{"formula": "AgAu2CuIn2", "sg": "P3m1", "xc": "r2SCAN", "volume [Å³/atom]": 18.0}
{"formula": "51R-SiC", "sg": "R3m", "case": "+3.6% uniaxial strain along [0001]", "experiment": "unstrained SiC (51-layer polytype, R3m): volume = 10.34 Å³/atom (diffraction)", "xc": "Tersoff (force field)", "volume [Å³/atom]": 10.4}